Calculated properties

Calculations on a neutral W vacancy (next to 4 S and 2 Se) in NbW4S8Se2 (Cm, no. 8) (supercell of 30 atoms) with r²SCAN+rVV10 yield a density of electronic states g(E) within roughly 0.4 eV on either side of the Fermi level of 0.320 states/eV per atom. With HSEsol, we obtain for MgZn4Se4Te (100) (Imm2, no. 44) (8.2 Å thick layer) a calculated direct band gap of 2.539 eV. Calculations on La2LuScO6 (11-20) (P-6m2, no. 187) (5.6 Å thick layer) with r²SCAN+D3(BJ)-ATM yield an E_vac − E_CBM of 1.40 eV. Calculations on Co4PtNi8 (001) (C2/m, no. 12) (10.2 Å thick layer) with HSE yield a density of electronic states g(E) within roughly 0.2 eV on either side of the Fermi level of 0.201 states/eV per atom, a spin polarisation near the Fermi level of 8.45 % and a maximum local spin moment of 2.315 μ_B. Calculations on KNbO3 (R-3, no. 148) with AM05 (remark: doubtful: it includes the strain energy of another functional's geometry) yield an enthalpy of formation of -2.57 eV per atom. Experimentally, KNbO3 (orthorhombic perovskite, Amm2) has a formation enthalpy of -1336 kJ/mol (powder, 298 K, oxide melt solution calorimetry with thermochemical cycle). Calculations on Sr2PtSn6 (10-10) (P-3m1, no. 164) (11.6 Å thick layer) with HSE (remark: doubtful: it includes the strain energy of another functional's geometry) yield a surface energy γ of 0.40 J m-2. Calculations on LuNiAl2 (001) (Cmcm, no. 63) (13.5 Å thick layer) with SevenNet-l3i5 (machine-learned potential) yield a surface energy γ of 1.52 J m-2. Calculations on Sb6Se2Te7 (Cm, no. 8) with SevenNet-0+D3(BJ) (machine-learned potential) (remark: without LO-TO splitting) yield a highest Γ-point phonon frequency of 175 1/cm. Calculations on Hg2Zn6S6TeSe (Pm, no. 6) with revM06 (remark: doubtful) yield a calculated VBM–CBM gap of 1.67 eV. With GGA-PBEsol, we obtain for a neutral N vacancy in Ti3ZnN2 (P63/mmc) (48-atom cell, from the pure elements) an E_f of 4.12 eV. With r²SCAN, we obtain for V5MnFe4 (110) (P4/mmm, no. 123) (6.0 Å thick layer) (remark: doubtful) a density of electronic states g(E) within roughly 0.2 eV on either side of the Fermi level of 0.778 states/eV per atom, a spin polarisation near the Fermi level of -29.09 % and a maximum local spin moment of 3.499 μ_B. Calculations on the (10-10) surface of Ag5Al (P-62m) (4.3 Å film) with r²SCAN yield a nearest-neighbor distance averaged over all atoms of 2.776 Å, a height difference between the highest and lowest nuclei in the film of 2.776 Å and a shortest nearest-neighbor distance of 2.757 Å. With r²SCAN+D3(BJ), we obtain for S substituting for O (site 1 of 3) in Y3O4Cl (Cmcm, no. 63) (1/16 substitution) a substitution energy E_sub of 2.84 eV. Calculations on InAl4As2Sb3 (010) (Cm, no. 8) (4.3 Å thick layer) with r²SCAN+SOC (remark: doubtful: it includes the strain energy of another functional's geometry) yield a surface energy γ of 0.51 J m-2. With CAM-B3LYP, we obtain for a neutral Sc vacancy (site 2 of 3) in ordered Sc0.75In0.25N (Cmmm, no. 65) (supercell of 32 atoms) (remark: doubtful: the moment doesn't fit the electron count, so bands are partly filled on this k-mesh) a calculated largest eigenvalue gap in the neighborhood of the Fermi level of 1.061 eV, a calculated energy gap between occupied and unoccupied states of 0.000 eV, a cell spin magnetic moment of 1.75 μ_B and a maximum local spin moment of 0.592 μ_B. Calculations on YAgAl4Ge2 (11-20) (R-3m, no. 166) (10.5 Å thick layer) with GGA-PBEsol yield a work function Φ of 4.31 eV. Calculations on Mo substituting for Zr (14-fold site) in Zr4In2N (I4_1/amd, no. 141) (1/16 substitution) with r²SCAN+SOC yield a density of electronic states g(E) within roughly 0.4 eV on either side of the Fermi level of 0.577 states/eV per atom. With PBEsol+DMFT, we obtain for CsVMo2O8 (10-10) (P-3m1, no. 164) (4.9 Å thick layer) a max. long-lived d moment (PM state) of 0.838 μ_B and a highest instantaneous on-site magnetic moment of the d electrons of 1.693 μ_B. Calculations on Ti2In2AgAl3 (Pmmm, no. 47) with r²SCAN yield a mean nearest-neighbour (NN) distance of indium for a coordination number of 12 of 2.911 Å. With GGA-PBEsol, we obtain for La5RuTe4 (001) (I4/m, no. 87) (6.4 Å thick layer) a surface energy γ of 0.48 J m-2. Calculations on the (10-10) surface of Rb2AgCoCl6 (P-3m1) (5.9 Å film) with HSE yield an ionization energy of 5.93 eV. Calculations on Cu2GaAsSe4 (100) (I-42m, no. 121) (5.7 Å thick layer) with N12-SX yield an ionization energy of 6.19 eV. With r²SCAN, we obtain for CaIrO3 (Pnma) a lattice parameter a of 5.634 Å, a b-axis lattice constant of 7.641 Å, a unit cell dimension c of 5.289 Å, a theoretical density of 8.176 g/cc, a nearest-neighbor distance averaged over all atoms of 2.063 Å and a shortest nearest-neighbor distance of 2.007 Å. As measured, it has a = 5.35, b = 5.593, c = 7.677 Å (orthorhombic perovskite, powder, Pbnm setting, on the paper's own axes). With HSE, we obtain for In substituting for Sn in Sc3RuCo2Sn3 (P-62m, no. 189) (1/9 substitution) a density of electronic states g(E) within roughly 0.4 eV on either side of the Fermi level of 0.276 states/eV per atom, a spin polarisation near the Fermi level of -11.58 %, a cell spin magnetic moment of 7.366 μ_B and a maximum local spin moment of 1.807 μ_B.